Ni7PdSi8 (P-1), Ne at an interstitial site | r²SCAN | volume that one added Ne atom takes up 19.2 Å³ | change of the cell's net moment with one Ne atom added 0.00 μB
Eu2CuH6 (I4/mmm) | r²SCAN | shear modulus 46 GPa | Young's modulus 112 GPa
C49 titanium disilicide | the RPA on formation and cohesion (on r2SCAN's orbitals) (remark: from hcp Ti) | formation energy by the RPA -0.47 eV per atom [expt.: TiSi2 (Fddd): formation enthalpy = -170 kJ/mol, or -0.59 eV per atom (give or take 0.029, by high-temperature calorimetry)]
CuInSeS (I2_12_12_1) | r²SCAN | net moment 0.00 μB per atom
Nb7Rh6 (R-3m), (01-12) surface | r²SCAN | work function 4.63 eV
SrP3 (C2/m) | r²SCAN | time between a hot electron's emissions of polar phonons 23.2 fs | cooling rate of a hot electron by polar phonons 0.589 eV/ps | mass of a hot electron 0.441 mₑ | difference 1/ε∞ − 1/ε0 behind the cooling 0.0362
NiPd3Sb2 (Cmc2_1) | r²SCAN | volume 16.8 Å³ per atom
Ba2NiSn6 (Amm2), (011) surface, no spin | r²SCAN | surface energy 0.54 J/m²
ordered Ga0.5Al0.5Sb (R3m) | r²SCAN | energy of formation -0.25 eV per atom
Mn3WO6 (R-3), (01-12) surface, on: anion | r2SCAN+U | adsorption energy of H on an anion -0.28 eV
MgIn2S4 (magnesium thioindate) (Imma), (121) surface | r²SCAN | surface energy 0.56 J/m²
ScZrCN (R3m), (10-14) surface | RPA, on RPBE's structures | adsorption energy of CO in the RPA -1.37 eV